How well do first-principles methods describe CsMnO4 (Pnma)?

Volume: calculated: r²SCAN+rVV10 18.17 Å³/atom; r²SCAN+U 19.14 Å³/atom; r²SCAN 19.14 Å³/atom | lab: 19.32 Å³/atom (diffraction)
Density: calculated: r²SCAN+U 3.64 g/cm³; r²SCAN 3.64 g/cm³; r²SCAN+rVV10 3.84 g/cm³ | lab: 3.597 g/cm³ (orthorhombic); 3.579 g/cm³ (orthorhombic)